Computed values

[rev-vdW-DF2] α-NaSbS2: volume = 23.8 Å³/atom; vs experiment: NaSbS2 (P-1): volume 23.95 Å³/atom (diffraction)
[r2SCAN+rVV10] rhombohedral AgSbTe2: volume = 27.8 Å³/atom; vs experiment: AgSbTe2 (P4/mmm): volume 27.91 Å³/atom (293 K, diffraction)
[r2SCAN+rVV10] CuSe3Br (Pmna): volume = 24.9 Å³/atom; vs experiment: volume 24.80 Å³/atom (diffraction)
[r2SCAN+rVV10] NaLi3MoO5 (Cc, No. 9): volume = 10.0 Å³/atom
[HSE06+D3] PSeCl (P2_1/c, No. 14): volume = 25.8 Å³/atom
[r2SCANh] NaCaTi2VSiO10 (P1): volume = 11.9 Å³/atom
[r2SCAN] Ca2RhCuH6 (Fm-3m, No. 225): volume = 9.5 Å³/atom
[r2SCAN+rVV10] MnS (P6_3/mmc, No. 194): volume = 16.8 Å³/atom; vs experiment: MnS (F-43m): volume 21.95 Å³/atom (diffraction)
[PBEsol] Li2HgBr4 (P-42m, No. 111): volume = 28.3 Å³/atom
[r2SCAN] SrPd2Zn3 (P6/mmm, No. 191): volume = 18.3 Å³/atom
[r2SCAN+rVV10] NaLaGeSe4 (I222, No. 23): volume = 26.6 Å³/atom
[r2SCAN+rVV10] LiZnAuCl4 (P2): volume = 23.9 Å³/atom
[r2SCAN+rVV10] LaOI (P4/nmm, No. 129): volume = 26.3 Å³/atom; vs experiment: volume 26.12 Å³/atom (diffraction)
[r2SCAN] Ni3InSnSe2 (R-3m, No. 166): volume = 17.1 Å³/atom
[r2SCAN] NaPb2SbTe4 (C2/m, No. 12): volume = 33.5 Å³/atom
[r2SCAN] K2AgNbO4 (Amm2): volume = 16.4 Å³/atom